At the optB88-vdW level, Au1 C4 Co1 Rb4 (P$\bar{3}$m1) shows a volume of 25.4 A^3/atom.

According to PET-OMat-S (machine-learned potential), Ag1 Br4 Cu1 Rb1 (P4$_{2}$/mmc) (+1% biaxial strain in the (100) plane) has a volume of 37.5 A^3/atom.

At the Stillinger-Weber (force field) level, Zn2SSe (P3m1) (P3m1 order with 38% unlike pairs) shows a volume of 21.4 A^3/atom.

At the rev-vdW-DF2 level, ordered W$_{0.5}$Mo$_{0.5}$SeTe (P3m1) (+2% biaxial strain in the (0001) plane) shows a volume of 23.6 A^3/atom.

At the rev-vdW-DF2 level, wurtzite CdS (P63mc) (at 1 GPa) shows a volume of 25.7 A^3/atom. In the lab, CdS (P63mc) at ambient pressure shows a volume of 25.12 Å³/atom (diffraction).

At the LDA level, ordered CuS$_{0.5}$Se$_{0.5}$ (P3m1) (-1.5% biaxial strain in the (0001) plane) shows a volume of 16.8 A^3/atom.

According to PET-OMAD-S (machine-learned potential), ordered Si$_{0.5}$Sn$_{0.5}$ (Cm) (+2% biaxial strain in the (100) plane) has a volume of 27.4 A^3/atom.

At the PBE level, ordered Zr$_{0.5}$Ti$_{0.5}$Se$_{2}$ (P4/nbm) shows a volume of 23.2 A^3/atom. As measured, Zr0.5Ti0.5Se2 (P2/m) has a volume of 23.13 Å³/atom (diffraction).

At the PET-OMAD-S (machine-learned potential) level, ordered Hf$_{0.25}$Zr$_{0.75}$ (P6$_{3}$/mmc) (-1.6% biaxial strain in the (0001) plane) shows a volume of 21.9 A^3/atom.

According to PBEsol, LiMnPO4 (Pnma) (remark: not the ground state) has a volume of 10.6 A^3/atom. Experiment gives LiMnPO4 (Pnma) a volume of 10.81 Å³/atom (diffraction).

According to rVV10, Fe1 P1 S3 (C2/m) (+0.75% biaxial strain in the (001) plane) has a volume of 19.9 A^3/atom. In experiments on unstrained Fe1 P1 S3 (C2/m), the volume is 19.57 Å³/atom (diffraction).

According to PBE+D3(BJ), SbTaF8 (P2/m) has a volume of 15.5 A^3/atom.